Calculated properties

r2SCAN+U predicts that monoclinic VCr2Li3O6 (#12) has a volume of 8.8 A^3/atom.

hybrid DFT (HSE06) gives monoclinic MnAs2Se4 (#12) a calculated band gap of 1.22 eV.

hybrid DFT (HSE06) gives NaRhO2 (P63/mmc) a calculated band gap of 3.07 eV. When NaRhO2 (R-3m) is measured, the band gap is 1.8 eV (298 K, UV-vis diffuse reflectance).

HSEsol, of the electrons alone, at long wavelengths predicts that tetragonal TaCuAg2Te4 (#111) has a Δn of 0.103 and an index of refraction (n) of 2.587.

DD-RSH-CAM with spin-orbit coupling gives tetragonal BeZn2MgO4 (#121) a calculated Eg^dir − Eg (DD-RSH-CAM) of 0.00 eV.

DFT (r2SCAN) predicts that the (101) surface of Pb3SiO8 (Immm) (remark: perhaps lowered by a distortion) has an E_surf of 0.78 J m-2.

DFT (r2SCAN) predicts that the (001) surface of Cs2Hf2O5 (C2/m) has an E_surf of 0.32 J m-2.

r2SCAN+rVV10 gives a (100)-oriented surface of orthorhombic lead tetraborate (PbB4O7) (#31) an E_surf of 1.17 J m-2.

r2SCAN+rVV10 gives MoP2 (Cmc21) a volumetric mass density of 5.96 g cm⁻³, a signed distance to the hull of all other phases (positive above) of -30 meV atom⁻¹, an atomisation energy per atom of 4.94 eV/atom and a Fermi-level density of states of 0.17 per eV per atom.

DFT (r2SCAN) gives orthorhombic ordered Sc3.5In1.5N (#65) a volume of 18.6 A^3/atom.

Boltzmann equation in r2SCAN predicts that hexagonal barium gallate (BaGa2O4) (#173) has a mean phonon Γ/ω (r2SCAN, 300 K) of 9.4 %.

hybrid DFT (HSE06) gives rhombohedral SnIn2ZnO6 (#146) a calculated direct band gap of 3.07 eV, a calculated band gap including spin-orbit coupling of 3.04 eV, a volumetric mass density of 7.03 g cm⁻³ and a signed distance to the hull of all other phases (positive above) of 45 meV atom⁻¹.

G₀W₀@r2SCAN predicts that cubic Sr3Ge4O12 (#229) has a Fermi-level band narrowing in r2SCAN-based single-shot GW of 9 %, a G0W0 occupied bandwidth (r2SCAN starting point) of 12.18 eV and a G0W0 quasiparticle weight at the Fermi level (r2SCAN starting point) of 0.48.

r2SCAN+rVV10 gives the (0001) rhombohedral Bi2GeSe4 surface (#160) an E_surf of 0.17 J m-2.

r2SCAN+rVV10 predicts that monoclinic NbSbO5 (#15) has a net magnetic moment μ of 0.00 μB per atom.

r2SCAN+rVV10 predicts that trigonal ZrTeS (#156) (remark: without scattering by electrons) has a lattice thermal conductivity along the a axis at 300 K from the Boltzmann transport equation with r2SCAN of 12.15 W m⁻¹ K⁻¹, a κ_lat,b (300 K, BTE, r2SCAN) of 12.15 W m⁻¹ K⁻¹, a lattice thermal conductivity κL in the c direction at 300 K from the phonon BTE with the r2SCAN functional of 1.91 W m⁻¹ K⁻¹, an average LTC at 300 K excluding isotope scattering, from r2SCAN Boltzmann transport calculations of 8.95 W m⁻¹ K⁻¹ and a vdW-corrected r2SCAN phonon thermal conductivity κph in the direction of best heat conduction at 300 K of 12.2 W m⁻¹ K⁻¹.

r2SCAN+rVV10 gives the (150) orthorhombic ZnErCsTe3 surface (#63) an E_surf of 0.37 J m-2.

r2SCAN+rVV10 gives trigonal Al2WV3C2 (#156) a volume of 12.1 A^3/atom.

DFT (r2SCAN) gives the (010) orthorhombic PrCaSi3 surface (#63) an E_surf of 0.57 J m-2.

DFT (r2SCAN) predicts that tetragonal dimolybdenum carbide (Mo2C) (#140) has a calculated band gap of 0.00 eV. In the lab, Mo2C (phase not stated) shows a band gap of 0 eV (a metal, no gap).

Boltzmann equation in r2SCAN predicts that CdAlSbTe (Pmm2) (temperature: 300, grain: 20) has a Tr(κL)/3 at 300 K from DFT (r2SCAN) and the Boltzmann transport equation of 6.21 W m⁻¹ K⁻¹, a minimum over directions of the lattice thermal conductivity κl at 300 K from r2SCAN Boltzmann transport of 4.85 W m⁻¹ K⁻¹, a lattice thermal conductivity anisotropy ratio κ_max/κ_min at 300 K (BTE, r2SCAN) of 1.52, a mean relative phonon linewidth at 300 K (BTE, r2SCAN) of 1.33 %, a relative coherence contribution to the lattice thermal conductivity at 300 K (BTE, r2SCAN) of 0.43 % and a direction-averaged κL (r2SCAN, 300 K, 20 nm grains) of 1.76 W m⁻¹ K⁻¹.

AMSET (on r2SCAN's bands) predicts that NaLiTe (Pnma) (wavelength: 315, thickness: 2000, diameter: 80, bias: 5, gap: HSE06, bands: semilocal, hole mobility: 1) (remark: with an input set by hand) has an electron drift mobility in the photodiode of 27.0 cm²/(V s).

DFT (r2SCAN) predicts that the (11-20) rhombohedral GaCo4Fe3 surface (#166) has a work function of 4.83 eV.

TASK gives monoclinic Zn3LiNaO4 (#8) an excess of the minimum direct energy gap over Eg (DFT, TASK functional) of 0.00 eV.

DFT (r2SCAN) gives orthorhombic MoSr3O6 (#36) (treated as non-magnetic) a ΔEf of -2.75 eV/atom.

r2SCAN+rVV10 predicts that the (010) surface of Ba2SiTe4 (P21/m) has an E_surf of 0.36 J m-2.

HSE06, with r2SCAN's spin-orbit correction gives orthorhombic ZnNaAs (#62) a calculated photodiode band gap of 0.97 eV.

DFT (r2SCAN) gives orthorhombic AlY (#63) a ΔEf of -0.47 eV/atom.

r2SCAN+rVV10 predicts that ilmenite-type zinc metagermanate (#148) has a volume of 9.8 A^3/atom.

DFT (r2SCAN) predicts that tetragonal Zn2Cu5Si (#139) has a volumetric mass density of 8.22 g cm⁻³, a signed distance to the hull of all other phases (positive above) of 27 meV atom⁻¹, an atomisation energy per atom of 3.46 eV/atom and a Fermi-level density of states of 0.25 per eV per atom.

strained cells' levels (r2SCAN, without spin-orbit coupling) gives tetragonal ordered MgSn0.5Si0.5P2 (#82) a deformation potential constant E1 for electrons of 2.0 eV.

hybrid DFT (HSE06) predicts that zinc telluride (ZnTe) (temperature: 300) has a HSE06 κph(300 K) along the crystallographic c axis from the Peierls–Boltzmann equation of 17.26 W m⁻¹ K⁻¹. When it is measured, the thermal conductivity is 0.18 W/(cm K) (cubic, 300 K).